Within r2SCAN+rVV10, CuSnP [R-3m] is found to have a mean atomic volume of 18.8 Å³ per atom.
PdCrSe$_3$ [#11] was studied in r2SCAN+rVV10, where its mean atomic volume equals 19.8 Å³ per atom.
Within r2SCAN+rVV10, CuMgCrTe3 [P63mc] is found to have a mean atomic volume of 26.6 Å³ per atom.
Within DFT-r2SCAN, orthorhombic antiperovskite Ca$_3$SiO [#62] is found to have a mean atomic volume of 20.8 Å³ per atom. When it is measured, the volume is 20.98 Å³/atom (diffraction).
Within DFT-r2SCAN, NbGe$_5$ [#3] is found to have a mean atomic volume of 19.8 Å³ per atom.
NiMnO$_2$ [#51] was studied in r2SCAN+U, where its mean atomic volume equals 10.1 Å³ per atom.
Within r2SCAN+rVV10, FeP$_3$N$_6$ [#43] is found to have a mean atomic volume of 11.1 Å³ per atom.
Within DFT-r2SCAN, Sr4O2(SO4)S [P1] is found to have a mean atomic volume of 17.6 Å³ per atom.
Within DFT-r2SCAN, Rh3B2 [Pmn21] (no spin) is found to have a mean atomic volume of 11.3 Å³ per atom.
SrLa$_2$NiTe$_5$ [#11] was studied in DFT-r2SCAN, where its mean atomic volume equals 30.2 Å³ per atom.
TmScCr$_4$Si$_4$ [#123] was studied in DFT-r2SCAN, where its mean atomic volume equals 16.1 Å³ per atom.
Within r2SCAN+rVV10, ZrTiWS$_7$ [#2] is found to have a mean atomic volume of 20.2 Å³ per atom.